Compound; Space group; System; Functional; Remark; Result; expt.
monoclinic Co4PdZn5; No. 4; -; DFT (PBEsol); -; "largest atomic moment 1.33 μB; magnetisation 0.45 T; size of the spin polarisation at Fermi level 10 %; lead of parallel spins over the best other order 24 meV per magnetic atom"; -
AlBO3; C2/c; -; DFT (r2SCAN); -; formation energy -2.91 eV/atom; -
KNaBaSrIr6Ge6; P4mm; (001) surface; DFT (r2SCAN); -; surface energy 0.15 J/m2; -
orthorhombic La2Fe3CoGe4(130) surface; No. 21; -; DFT (r2SCAN); -; surface energy 1.24 J/m2; -
monoclinic Al2VO4; No. 5; -; hybrid DFT (HSE06); the magnetic order is undecided; "largest atomic moment 2.10 μB; magnetisation 0.00 T; lead of parallel spins over the best other order -296 meV per magnetic atom"; -
spinel CoFe2O4; Fd-3m; -; PBEsol+DMFT at 600 K, paramagnetic; -; "largest instantaneous local moment along one axis by DMFT 4.76 μB; paramagnet's largest lasting local moment along one axis by DMFT 4.74 μB; gap of the paramagnet by DMFT 4.1 eV"; -
monoclinic ZnGa2SiO6; No. 10; -; DFT (r2SCAN); -; net magnetic moment 0.00 μB/atom; -
triclinic Sr2MoOS3; No. 1; -; DFT (r2SCAN); -; volume 21.6 Å³/atom; -
monoclinic BaSc2Sn3; No. 12; -; DFT (r2SCAN); the magnetic order is undecided; net magnetic moment 0.00 μB/atom; -
1T-cobalt disulfide; -; -; r2SCAN+rVV10; -; net magnetic moment 0.00 μB/atom; CoS2 (pyrite, Pa-3): saturation moment per atom = 0.28 μB
Ba5Nb5O14; P2/m; -; DFT (r2SCAN); -; calculated band gap 0.00 eV; -
MgHfZn2; Cmcm; -; DFT (r2SCAN); -; formation energy -0.15 eV/atom; -
BaCoPtO4; R3; -; r2SCAN+U; -; "density 7.48 g/cm³; energy above competing phases 92 meV/atom"; -
trigonal Sr3WCr2MnCu2; No. 164; -; DFT (r2SCAN); -; volume 26.0 Å³/atom; -
orthorhombic Cu4OSe; No. 36; -; r2SCAN+rVV10; -; volume 14.9 Å³/atom; -
hexagonal SiO2 (silica); No. 180; -; hybrid DFT (HSE06); -; "calculated least direct gap 7.70 eV; density 2.43 g/cm³; energy above competing phases 12 meV/atom"; "density = 2.52 g/cm³ (α-quartz (high-temperature form)); SiO2 (P42/mnm): optical gap = 8.75 eV (single crystal, 290 K, optical absorption threshold)"
tetragonal Cr3O4 (chromium(II,III) oxide); No. 141; double counting: following, bands: r2scan, kelvin: 600; r2SCAN+DMFT at 600 K, paramagnetic; -; "gap of the paramagnet by DMFT 2.2 eV; paramagnet's largest lasting local moment along one axis by DMFT 3.85 μB; largest instantaneous local moment along one axis by DMFT 3.91 μB"; -
trigonal Ca3NiSi6; No. 164; -; DFT (PBEsol); -; "shear modulus 50 GPa; Young's modulus 123 GPa"; -
monoclinic NiMn4O8; No. 12; -; r2SCAN+U; -; "largest atomic moment 3.33 μB; magnetisation 0.96 T; lead of parallel spins over the best other order -36 meV per magnetic atom"; -
trigonal NaGaCr2O4; No. 164; -; r2SCAN+U; -; states at Fermi level 0.02 per eV per atom; -
monoclinic Ni3Pd6Te; No. 12; -; DFT (r2SCAN); -; "density 10.83 g/cm³; energy above competing phases 72 meV/atom; cohesive energy 4.14 eV/atom; states at Fermi level 0.71 per eV per atom"; -
monoclinic MnCo2CuInSi; No. 8; -; DFT (r2SCAN); -; volume 13.3 Å³/atom; -
tetragonal Ag2HgZnBr4(103) surface; No. 121; -; DFT (r2SCAN); perhaps lowered by a distortion; surface energy 0.05 J/m2; -
monoclinic MgMnScO4; No. 15; -; r2SCAN+U; -; volume 11.4 Å³/atom; -